DFT results

Calculations on a (11-20) slab of Y₂ScN₃ (space group P-3m1) (8.4 Å thick film) with LDA yield an ionization energy of 3.13 eV.
Calculations on a (010) slab of barium manganese tetrafluoride (space group Cmc2₁) (15.1 Å thick film) with HSE (remark: not the ground state) yield an ionization energy of 5.67 eV.
Measurements on SrZn2P2 (P-3m1) find an ionisation energy of 5 eV (powder, photoelectron yield spectroscopy). Calculations on a (11-20) slab of SrZn₂P₂ (space group P-3m1) (8.1 Å thick film) with optB86b-vdW yield an ionization energy of 4.06 eV.
With HSE, we obtain for a (010) slab of CsTlTeSe₂ (space group C2/m) (8.1 Å thick film) an ionization energy of 4.12 eV.
With GGA-PBEsol, we obtain for a (001) slab of CuBiO₃ (space group P2₁/c) (16.7 Å thick film) an ionization energy of 5.35 eV.
Calculations on a (100) slab of Sn₂SiGe₃ (space group I-4m2) (6.3 Å film with H-terminated surfaces) with GGA-PBEsol yield an ionization energy of 4.48 eV.
With LDA, we obtain for a (010) slab of Cs₂Li₃I₅ (space group C2/m) (4.7 Å thick film) an ionization energy of 6.05 eV.
With HSE12, we obtain for a nanosheet of ThOI₂ (space group R3m) (4-layer stack) an ionization energy of 6.54 eV.